DFT results

crystal & symmetry & case & method & computed band-gap energy [eV] & measured \\
\hline
CoPtAl2 & P21 & (001) surface, 14.2 Å film & PBEsol & 0.0 & - \\
ThPb & R3̄m & (112̄0) surface plane, thickness t = 8.7 Å & r2SCAN+SOC & 0.0 & - \\
ordered Cd₀.₈Zn₀.₂Te & R3m & - & HSE06 & 1.5 & Cd0.8Zn0.2Te (alloy, F-43m): band gap = 1.57 eV (300 K, optical transmission cut-on) \\
CaCN2 & R-3m & (11-20) surface, 9.3 Å film & HSE06@PBE & 3.8 & - \\
rock-salt RbH & Fm-3m & (110) surface, 10.5 Å film & HSE06@PBE & 3.1 & bulk RbH (Fm-3m): band gap = 4.91 eV (powder, optical transmission) \\
In₂AlP₂As & P3m1 & - & RPBE & 0.6 & - \\
HfTa₂O₆ & I4/mmm & - & PBEsol & 0.0 & - \\
rhombohedral nickel subsulfide & - & (101̄1) surface plane, thickness t = 8.1 Å & r2SCAN+rVV10 & 0.0 & bulk Ni3S2 (R32): band gap = 0 eV (a metal, no gap) \\
rock-salt AgBr & Fm-3m & - & PBE & 0.7 & band gap = 2.69 eV (an indirect gap, at 4.2 K, by optical absorption, on a pure crystal) \\
2H-PbI2 & P-3m1 & - & PBEsol+D3(BJ) & 2.1 & band gap = 2.32 eV (298 K, direct) \\
ordered Mg₀.₈Zn₀.₂O & C2/m & - & PBE & 3.4 & - \\
ordered Sn₀.₅Ge₂.₅N₄ & I4̄ & - & HSE06@PBE & 2.7 & - \\